Computed values

compound	space group	observed	method	modulus of elasticity in shear (isotropic) [GPa]	polycrystalline elastic modulus E [GPa]	polycrystalline Poisson's ratio ν	c11 [GPa]	c12 [GPa]	c13 [GPa]
alpha-LiAlSi2O6	-	shear modulus 72 GPa (spodumene, single crystal, 298 K, isotropic aggregate value), Poisson's ratio 0.26 (spodumene, isotropic Voigt-Reuss-Hill average from single-crystal elastic constants); LiAlSi2O6 (keatite type, P41212): Young's modulus 118 GPa (ceramic)	PBE+D3	78.9	199	0.261	216	90.8	104
R-phase bismuth ferrite	-	C11 215 GPa (by acoustic pump-probe spectroscopy, on a single crystal)	vdW-DF3-opt2	38.0	102	0.350	219	130	58.8
cerium osmium phosphide CeOs4P12	Im-3, cubic	-	AM05	125	310	0.235	368	108	108
B1 hafnium carbide	-	shear modulus 193 GPa (polycrystal, 298 K, C/Hf 0.967, adjusted to zero porosity), Young's modulus 424.4 GPa (ceramic, 298 K, sample density 11.94 g/cm3), Poisson's ratio 0.18 (cubic), C11 500 GPa (B1 NaCl, 298 K), C12 114 GPa (B1 NaCl, 298 K)	DFT (r2SCAN)	197	468	0.191	534	113	113
C54 TiSi2	Fddd	shear modulus 115 GPa, Young's modulus 265 GPa, Poisson's ratio 0.24	OFR2	118	279	0.186	330	26.4	87.4
dimorphite (tetraarsenic trisulfide)	-	-	BEEF-vdW	1.80	4.69	0.303	6.7	3.3	2.9
scheelite-type BaMoO4	I41/a	-	PBE0	25.5	67.0	0.313	94.7	50.5	41.9
perovskite europium titanate	Pm-3m, cubic	Young's modulus 280 GPa (from the resonant ultrasound elastic moduli of Li et al.), C11 307.2 GPa (cubic perovskite, single crystal, 288 K, resonant ultrasound spectroscopy), C12 107.1 GPa (at 288 K, by resonant ultrasound spectroscopy, on a single crystal)	DFT (r2SCAN)	114	287	0.256	365	111	111
NaCl-type lithium hydride	-	shear modulus 36 GPa (isotropic average of measured elastic constants), Young's modulus 79.3 GPa (polycrystal, 298 K, 7Li isotope, Voigt average of single-crystal constants, ultrasound), Poisson's ratio 0.089 (powder, ultrasonic pulse-echo), C11 63.6 GPa (single crystal, ultrasonic sound velocity), C12 14.76 GPa (single crystal, 298 K, natural Li isotopes, adiabatic)	vdW-DF3-opt2	44.0	93.2	0.0596	83.1	11.4	11.4
CaSnO3	Pnma	shear modulus 89.3 GPa (powder, ultrasonic interferometry)	LAK	87.3	222	0.271	292	97.4	116
face-centered cubic iridium	-	shear modulus 208.88 GPa (A1 (fcc)), Young's modulus 510 GPa (in tension), Poisson's ratio 0.26, C11 580 GPa (single crystal, 300 K), C12 242 GPa (single crystal, 300 K)	r2SCAN0	284	695	0.223	718	269	269
tetraberyllium boride (Be4B)	P4/nmm, tetragonal	shear modulus 135 GPa (ceramic, contains BeO and BeB2 impurities and some porosity), Poisson's ratio 0.094 (ceramic, 1.5% voids)	BEEF-vdW	154	341	0.106	387	-10.3	61.8